Computed values

compound & symmetry & method & theoretical energy band gap [eV] & measured \\
\hline
Cs2CeBr4Cl2 & C2/m & DFT-HSE06 & 2.6 & - \\
LiTlSnTe2 & C2/m & DFT-HSE06 & 0.8 & - \\
VSbS4 & C2/m & DFT-HSE06 & 1.2 & - \\
monoclinic Na$_2$Se$_4$ThU & P2/m, no. 10 & DFT-HSE06 & 0.0 & - \\
CaMg2Ga6 & Immm & DFT-r2SCAN & 0.0 & - \\
Cs2Rb3KH6 & C2/m & DFT-HSE06 & 3.6 & - \\
orthorhombic ordered Cu$_3$In$_{0.5}$Ga$_{0.5}$ & Pmm2, no. 25 & DFT-r2SCAN & 0.0 & - \\
tetragonal PdPt & I4$_1$/amd, no. 141 & DFT-HSE06 & 0.0 & - \\
tetragonal PtRh$_2$Sc$_5$ & I4/mcm, no. 140 & DFT-r2SCAN & 0.0 & - \\
tetragonal ordered Mg$_{0.5}$Zn$_{0.5}$Mn$_2$S$_4$ & I$\bar{4}$m2, no. 119 & DFT-r2SCAN & 0.0 & - \\
trigonal ordered MgI$_{0.5}$Cl$_{1.5}$ & P$\bar{3}$m1, no. 164 & DFT-HSE06 & 5.8 & - \\
orthorhombic AuLa$_2$Zn$_3$ & Pmm2, no. 25 & DFT-r2SCAN & 0.0 & - \\
monoclinic Li$_2$NiO$_8$P$_2$ & Cm, no. 8 & DFT-HSE06 & 0.8 & - \\
triclinic C$_{12}$H$_8$AgAsF$_6$N$_4$S & P$\bar{1}$, no. 2 & r2SCAN+rVV10 & 1.6 & - \\
hexagonal MgP$_4$Ru$_6$ & P$\bar{6}$m2, no. 187 & DFT-r2SCAN & 0.0 & - \\
orthorhombic Cl$_5$ThTl & Immm, no. 71 & DFT-HSE06 & 4.7 & - \\
La2Cd2AsPO2 & P4mm & DFT-HSE06 & 2.0 & - \\
orthorhombic Br$_2$ClInSn & Imm2, no. 44 & DFT-HSE06 & 1.1 & - \\
Hg2PuF8 & C2 & DFT-HSE06 & 3.7 & - \\
trigonal Cl$_6$CsTiTl & P312, no. 149 & r2SCAN+rVV10 & 2.1 & - \\
trigonal Br$_7$Pu$_3$Se & P3m1, no. 156 & DFT-HSE06 & 2.9 & - \\
monoclinic AsBiO$_3$ & P2$_1$/c, no. 14 & DFT-HSE06 & 3.3 & - \\
rhombohedral ordered Rb$_{0.5}$Na$_{0.5}$HgBr$_3$ & R$\bar{3}$, no. 148 & DFT-HSE06 & 3.2 & - \\
orthorhombic Cl$_5$CsTi & Imm2, no. 44 & DFT-HSE06 & 3.9 & - \\
WO2IBr & Cc & DFT-HSE06 & 1.0 & - \\
monoclinic ordered ScTa$_{0.5}$Nb$_{0.5}$C$_2$ & P2/m, no. 10 & DFT-HSE06 & 0.0 & - \\
Ag2HgRuF8 & P2/m & DFT-HSE06 & 2.4 & - \\
Pa2SBr2 & R-3m & DFT-HSE06 & 0.0 & - \\
monoclinic Ba$_4$Co$_3$O$_{12}$Y & Cm, no. 8 & DFT-HSE06 & 1.6 & - \\
orthorhombic AgBi$_2$Se$_5$Sn & Cmc2$_1$, no. 36 & r2SCAN+rVV10 & 0.0 & - \\
cubic Cs$_3$NbPo$_4$ & I$\bar{4}$3m, no. 217 & DFT-HSE06 & 1.7 & - \\
orthorhombic copper metagermanate (CuGeO$_3$) & Pbam, no. 55 & DFT-r2SCAN & 1.6 & CuGeO3 (orthorhombic chain germanate, Pmma): band gap = 3.5 eV (optical absorption) \\